First-principles data

| compound | symmetry | case | theory | remark | result | measured |
|---|---|---|---|---|---|---|
| K2Ba(O2)2 | I4/mmm | - | derived from G0W0@HSE06 | - | G0W0 correction to the HSE06 band gap 1.17 eV | - |
| Li2Fe3O5 | Pnna | - | r2SCAN+U | - | maximum altermagnetic spin splitting 1.26 eV; average altermagnetic spin splitting 0.367 eV; energy gain of the most stable altermagnetic configuration over the lowest non-altermagnetic one 26.1 meV per magnetic atom | - |
| Zr3Os3AlSi2 | P-62m | (10-11) surface | r2SCAN | - | surface energy 2.54 J m⁻² | - |
| Zr4IrSi4 | C2/m | (001) surface | r2SCAN | - | surface energy 1.82 J m⁻² | - |
| Fe2Ni5Cu | P4/mmm | - | r2SCAN | - | formation energy per atom -0.07 eV atom⁻¹ | - |
| Mn4Zn5Ga | P4/m | - | r2SCAN | - | ρ 7.23 g cm⁻³; atomization energy per atom 2.40 eV atom⁻¹; N(EF) 0.261 per eV per atom | - |
| NaMoGeP3 | P3m1 | - | HSE06 | - | calculated smallest valence-to-conduction band separation at the same k-point 0.99 eV | - |
| Sr2CrTiO6 | P4/mmm | - | r2SCAN+U | - | cell volume per atom 11.6 Å3/atom | - |
| CaFe8In4V2O24 | P-3m1 | - | r2SCAN+U | - | compression modulus 159 GPa | - |
| Ga2Se | I4_1/amd | - | r2SCAN+rVV10 | - | cell volume per atom 24.3 Å3/atom | - |
| MnGeSi2N5 | P2_1/m | - | r2SCAN | - | formation energy per atom -0.81 eV atom⁻¹ | - |
| Pt4Ga7 | Fd-3m | - | r2SCAN | - | shear modulus G 15 GPa; Young's modulus E 44 GPa | - |
| SiAs | Fd-3m | - | r2SCAN | - | cell volume per atom 39.2 Å3/atom | - |
| AgBiCd2S4 | Cmmm | - | r2SCAN | - | ρ 6.55 g cm⁻³; atomization energy per atom 2.90 eV atom⁻¹; N(EF) 0.061 per eV per atom | - |
| La3NbS5 | P4/mmm | - | r2SCAN+rVV10 | - | cell volume per atom 24.4 Å3/atom | - |
| SrCa3Mn4O12 | Pmc2_1 | - | r2SCAN | - | net spin moment 0.00 Bohr magnetons per atom | - |
| Mg2SnF6 | P-31m | - | r2SCAN | - | ρ 3.83 g cm⁻³; decomposition energy (negative if stable) 64 meV per atom; atomization energy per atom 4.62 eV atom⁻¹ | - |
| Ti7Si3 | Cmme | - | r2SCAN | - | formation energy per atom -0.61 eV atom⁻¹ | - |
| NiTeO4 | P-42_1m | - | r2SCAN+U | not an altermagnet | maximum spin polarization of the current over all directions 0.00 %; maximum altermagnetic spin splitting 0.00 eV; average altermagnetic spin splitting 0.000 eV | - |
| Cu2AgP2 | P-1 | - | r2SCAN+rVV10 | - | ρ 6.33 g cm⁻³; decomposition energy (negative if stable) 176 meV per atom; atomization energy per atom 3.64 eV atom⁻¹; N(EF) 0.31 per eV per atom | - |
| YHfGe2N5 | Pnma | - | r2SCAN | - | cell volume per atom 14.1 Å3/atom | - |
| YZrO2N | Ibca | - | r2SCAN | - | cell volume per atom 14.0 Å3/atom | - |
| BeCN2 | Cmc2_1 | - | HSE06 | - | calculated smallest valence-to-conduction band separation at the same k-point 3.48 eV | - |
| LaCo9Si4 | I4/mcm | (1 0 1) slab | PBEsol | - | surface energy 2.48 J m⁻² | - |
| CuBeTiPN4 | I-4 | - | HSE06 | - | calculated Eg 2.71 eV | - |
| pyrochlore Cd2Ta2O7 | - | - | r2SCAN | - | ρ 8.27 g cm⁻³; decomposition energy (negative if stable) -27 meV per atom; atomization energy per atom 5.92 eV atom⁻¹ | - |
| CuSc2S4 | Fd-3m | - | r2SCAN | - | shear modulus G 29 GPa; Young's modulus E 78 GPa | - |
| BaRh2SiS6 | P-1 | - | HSE06 | - | net spin moment 0.00 Bohr magnetons per atom | - |
| BaCoPtO4 | P-1 | - | r2SCAN+U | - | formation energy per atom -1.57 eV atom⁻¹ | - |
| Bi | I-43d | - | r2SCAN+rVV10 | - | formation energy per atom 0.13 eV atom⁻¹ | - |
| CaSnO3 | R-3 | - | G0W0 with the Bethe-Salpeter equation (from r2SCAN) | estimated for the indirect exciton, with the direct one at 5.33 eV | calculated Eg^opt (G0W0+BSE) 5.03 eV | band gap 4.4 eV (powder, optical absorption) |
| La12Fe6Sn | Im-3 | element: Fe | r2SCAN | - | range of ⁵⁷Fe Mössbauer isomer shifts across sites 0.01 mm/s; line separation of the ⁵⁷Fe quadrupole doublet 0.53 mm/s | - |